Calculated properties

Formula; Space group; Case; Method; Remark; Result; expt.
HfN; F-43m; at 5 GPa; PET-MAD-S 1.6 (machine-learned potential); -; average volume per atom 14.3 Å³ per atom; HfN (Fm-3m) at ambient pressure: volume 11.53 Å³/atom (diffraction)
InLi₃O₂ (indium lithium oxide); R3̄m; at 7.5 GPa; HSE03; -; calculated energy band gap 1.01 eV; -
Nb₂CoAlS₂ (niobium cobalt aluminum sulfide); Pm; uniaxial strain ∥ [100]: -1.5%; PET-OMat-S (machine-learned potential); -; average volume per atom 15.3 Å³ per atom; -
intermetallic InRuSn₄; I4/mcm; -; SevenNet-l3i5 (machine-learned potential); -; "Hill shear modulus 12.82 GPa; VRH-averaged elastic modulus E 35.68 GPa; elastic tensor component C11 72.04 GPa; elastic tensor component C12 42.89 GPa; elastic tensor component C13 47.81 GPa; elastic tensor component C33 76.30 GPa"; -
zinc-blende mercury(II) selenide; F4̄3m; -; PBEsol+D3; -; average volume per atom 28.0 Å³ per atom; volume 28.07 Å³/atom (diffraction)
ordered Cd₀.₅Hg₀.₅Se; P4̄m2; -; PET-OMat-S (machine-learned potential); -; "Hill shear modulus 14.09 GPa; VRH-averaged elastic modulus E 38.05 GPa; elastic tensor component C11 66.13 GPa; elastic tensor component C12 23.82 GPa; elastic tensor component C13 37.12 GPa; elastic tensor component C33 52.51 GPa"; -
Al1 B1 Ga1 N3; P3m1; at 1.5 GPa; PBEsol; -; calculated energy band gap 3.27 eV; -
Sr₂IrNiO₆ (strontium iridium nickel oxide); I4/m; -; PBE; -; average volume per atom 12.4 Å³ per atom; -
ThCr₂B₆ (thorium chromium boride); Immm; uniaxial strain ∥ [001]: -3%; r²SCAN+rVV10; -; N(E) within ~0.2 eV of EF 0.323 states/eV per atom; -
hexagonal boron nitride; -; uniaxial strain ∥ [112̄0]: -2.4%; GW (G0W0 from PBE); -; calculated minimum vertical band gap 4.979 eV; BN (hexagonal (layered), P63/mmc): smallest direct gap 6.42 eV (film, 300 K, photocurrent excitation spectroscopy)
O6 Se1 Sn3; P1̄; under biaxial strain of -1.6% in the (001) plane; LDA; -; calculated energy band gap 1.45 eV; -
Bi2 Ge1 S2 Te2; R3m; -; r²SCAN+rVV10; doubtful: it includes the strain energy of another functional's geometry; E_form -0.22 eV/atom; -
W2TiGeSi5; I4mm; -; PBEsol; -; "mass per unit volume 8.422 g cm⁻³; average nearest-neighbor distance ⟨dNN⟩ 2.620 Å; length of lattice vector a 3.206 Å; c-axis lattice parameter 24.11 Å; mean distance d_avg of the 10 nearest atoms from the Ti site 2.678 Å"; -
Na₄RuPtSb₄ (sodium ruthenium platinum antimonide); C2/m; uniaxial strain ∥ [010]: +0.75%; r2SCAN; doubtful; length of lattice vector a 14.08 Å; -
CuCo2O4; Fd-3m; -; PBEsol; -; net magnetic moment μ 0.14 μ_B/atom; -
Nb1 S2 Se2 W1; P3m1; -; PBE+D3(BJ); -; average volume per atom 19.1 Å³ per atom; -
Co3 Ge1 Pd1 Si1; Pm; -; SevenNet-0 (machine-learned potential); -; average volume per atom 12.2 Å³ per atom; -
intermetallic Fe₆CoPt; P4/mmm; -; r2SCAN; -; net magnetic moment μ 2.49 μ_B/atom; -
ScGaO3; R3c; at 10 GPa; GW (G0W0 from PBE); -; calculated energy band gap 5.89 eV; -
CoNiSi₄ (cobalt nickel silicide); P4/mmm; uniaxial [100] strain of +1.5%, laterally clamped; PBE; -; "average nearest-neighbor distance ⟨dNN⟩ 2.332 Å; d_min(Si–first shell) 2.323 Å; longest Si bond length in the first coordination shell 2.744 Å"; -
TaSnS₂ (tantalum tin sulfide); P6₃/mmc; -; r2SCAN; -; "length of lattice vector a 3.326 Å; c-axis lattice parameter 17.52 Å; mass per unit volume 7.198 g cm⁻³; average nearest-neighbor distance ⟨dNN⟩ 2.559 Å"; a = 3.298, c = 17.4 Å (diffraction), density 7.31 g/cm³ (density from cell, neutron powder diffraction)
GeSi3O8; Immm; +2.25% shear strain between [010] and [100]; PBE; -; "E(ε) − E(0) 2.818 meV per atom; shear stress 4.717 GPa"; -
Ge1 Hf1 O8 Ti1 Zr1; I4̄; under biaxial strain of +2.4% in the (001) plane; r2SCAN; -; "E(ε) − E(0) 16.88 meV per atom; direction-averaged in-plane stress σip (positive for tension) 10.87 GPa"; -
antifluorite dirubidium selenide; -; -; PBEsol; -; melting temperature 924.1 K; melting point 740 °C, or 1013 K
intermetallic NbMo; Pm3̄m; -; PBEsol; -; "N(E) within ~0.2 eV of EF 0.580 states/eV per atom; ⟨vF⟩ 8.528 10⁵ m/s"; -
ordered GaP₀.₇₅As₀.₂₅; P4̄m2; -; HSE06; -; calculated minimum vertical band gap 2.111 eV; -
Hf2 Nb1 O8 Si1; P4̄m2; at 1.5 GPa; PBE; -; "length of lattice vector a 3.497 Å; c-axis lattice parameter 10.51 Å; mass per unit volume 7.833 g cm⁻³; average nearest-neighbor distance ⟨dNN⟩ 1.980 Å; mean distance d_avg of the 4 nearest atoms from the Nb site 1.981 Å"; -
ordered MoS₀.₅Se₁.₅; -; two-dimensional crystal, uniaxial Δa/a0 = -3%, with a the shortest lattice vector; LAK; doubtful; electron affinity 3.60 eV; -
Ti₃Si (titanium silicide); P4₂/n; -; BLYP; doubtful: it includes the strain energy of another functional's geometry; E_form -0.38 eV/atom; -
In1 Sb1 Se1 Te2; -; two-dimensional crystal; LDA; doubtful; ionisation energy 4.87 eV; -
hexagonal La2O3; P-3m1; at 3 GPa; PBEsol; -; average volume per atom 15.6 Å³ per atom; La2O3 (Ia-3) at ambient pressure: volume 18.62 Å³/atom (diffraction)
ordered Na₀.₂₅Li₀.₇₅H; Pmmm; under biaxial strain of +1.5% in the (100) plane; PBE; -; "orientationally averaged effective hole mass (harmonic average) 0.676 m0; E(ε) − E(0) 0.879 meV per atom; direction-averaged in-plane stress σip (positive for tension) 1.242 GPa"; -